DFT results

U2Ru2Sn (space group #127) | DFT (r2SCAN) | volume: 20.2 Å³/atom
CoO(OH)·H2O (space group #1), treated as non-magnetic | r2SCAN+rVV10 | volume: 6.9 Å³/atom
NaAlSn2S6 (space group #43) | hybrid DFT (HSE06) | theoretical Eg: 3.22 eV
Al2(CN2)3 (space group #12) | r2SCAN+D4 | volume: 10.5 Å³/atom
In2HfBr6 (space group Fm-3m) | r2SCAN+rVV10 | formation energy from the elements: -1.23 eV atom⁻¹
Lu2ReO5 (space group #12) | DFT (r2SCAN) | shear elastic modulus: 75 GPa | Young's modulus E: 197 GPa
GdMg5Cu2 (space group #71) | DFT-PBE | volume: 21.2 Å³/atom
Au2TcI6 (space group #148) | r2SCAN+rVV10 | maximum local moment m_max: 2.15 μB | magnetization: 0.00 T | ferromagnetic stabilization energy relative to the lowest competing magnetic order: -28.1 meV per magnetic atom
TlHgF3 (space group #160) | hybrid DFT (HSE06) | theoretical smallest direct gap: 4.56 eV
NaCrTiO4 (space group P2/c) | DFT (r2SCAN) | shear elastic modulus: 41 GPa | Young's modulus E: 106 GPa
kotulskite (PdTe) (space group #194), compare: mixture | RPBE | RPBE equilibrium volume: 22.65 Å³/atom | RPBE formation energy: -0.315 eV atom⁻¹ [experiment: volume = 21.17 Å³/atom (diffraction), formation enthalpy = -37.7 kJ/mol, or -0.195 eV/atom (kotulskite, 298.15 K)]
IrVO4 (space group #63) | DFT (r2SCAN) | formation energy from the elements: -1.76 eV atom⁻¹
pyrochlore Y2Hf2O7 (space group #227) | DFT (r2SCAN) | volume: 13.0 Å³/atom
Hg3Te2I2 (space group #51) | r2SCAN+rVV10 | net magnetic moment μ: 0.00 Bohr magnetons per atom
Be3NbN3 (space group P-6m2) | the RPA on the volume (on PBEsol's orbitals) | equilibrium volume V0 within the random phase approximation (RPA): 7.93 Å³/atom
BaZn2Ge4 (space group #139) | a learned potential, on a structure that the potential relaxed and DFT didn't | volume of the MLFF-optimized structure without DFT optimization: 23.90 Å³/atom | ΔEf with both energy and relaxation from an ML potential instead of DFT: -0.161 eV atom⁻¹ | ΔE_MLIP vs. competing phases (MLIP-relaxed, not DFT-relaxed): 157 meV per atom